DFT results

[LDA] HfO2 (P42/nmc), at 2 GPa: volume per atom = 10.6 Å^3/atom; vs experimental value: HfO2 (P21/c) at ambient pressure: volume = 11.53 Å³/atom (diffraction)
[LDA] ZrMoTe4 (P-6m2): electronic DOS in a window of about ±0.2 eV centered on the Fermi energy = 0.346 states/eV per atom
[MACE-MPA-0 (machine-learned potential)] Sr₂ZrNbO₆ (P4/mmm, No. 123) (remark: without LO-TO splitting): highest Γ-point phonon frequency = 653 cm^-1
[LDA+SOC] Ga₄C (P4̄3m, No. 215), at p = 4 GPa: electronic DOS in a window of about ±0.2 eV centered on the Fermi energy = 0.310 states/eV per atom
[PBE] ErV₂SiC (Cmcm, No. 63): a-axis lattice constant = 3.613 Å, b-axis length = 11.15 Å, cell length c = 7.430 Å
[PBEsol] NaHZnSiO4 (P212121), +1.5% biaxial strain in the (100) plane (remark: doubtful: the k-points may have missed a band edge, or a crossing of bands): hole effective mass (harmonic mean over directions) = 2.090 m_e
[PET-OMat-S (machine-learned potential)] RuCuNi (I4mm, No. 107): volume per atom = 12.2 Å^3/atom
[r²SCAN] BiSbSeTe₂, ultrathin sheet, +3% uniaxial strain along the shortest lattice vector, other dimensions fixed: conduction band minimum below the vacuum level = 4.60 eV